DFT results

Within HSE06, TaNb$_{2}$N$_{3}$ (P4/mmm, tetragonal) (remark: doubtful: the cell and its end members may not have kept one structure) is found to have an E$_{mix}$ (ref. NbN and TaN, both Pm$\bar{3}$m) of -8.546 meV per atom.
ZrCl$_{4}$ (I$\bar{4}$2m, tetragonal) (at 4 GPa) was studied in HSE06+BSE, where its ground-state direct-exciton binding energy equals 1.468 eV, its spectral position of the lowest-energy bright exciton equals 4.096 eV and its n$_{BSE}$(589 nm) equals 2.048.
Within GFN1-xTB (tight binding), wurtzite BP (P6$_{3}$mc, hexagonal) (+0.5% biaxial strain in the (10-10) plane) is found to have an atomic volume of 12.1 Å3/atom. Measurements on unstrained BP (F-43m) find a volume of 11.77 Å³/atom (diffraction).
Within r2SCAN, full-Heusler MnCo$_{2}$Sn (+1.5% biaxial strain in the (001) plane) is found to have a total magnetic moment per atom of 1.31 μB/atom. In experiments on unstrained MnCo2Sn (Fm-3m), the saturation moment per atom is 1.27 μB.
Within r2SCAN-L, K$_{2}$HfTeO$_{6}$ (Fm$\bar{3}$m, cubic) (-1.2% uniaxial strain along [001]) is found to have a calculated E$_{gap}$ of 2.73 eV.
MgLaScCd (F$\bar{4}$3m, cubic) was studied in r2SCAN (remark: without LO-TO splitting), where its highest Γ-point phonon frequency equals 211 cm⁻¹.
Within r2SCAN, LaLiOSe (P4/nmm, tetragonal) is found to have an atomic volume of 19.0 Å3/atom.
Within r2SCAN, ScVO4 (P2/c) (at 3 GPa) is found to have an a-axis length of 4.735 Å, a b lattice parameter of 5.183 Å, a cell parameter along the c axis of 4.936 Å, a density of 4.420 g cm⁻³, a mean NN distance of 1.820 Å and a shortest center-to-vertex distance in the O coordination polyhedron of 1.704 Å. In the lab, ScVO4 (I41/amd) at ambient pressure shows a density of 3600 kg/m³.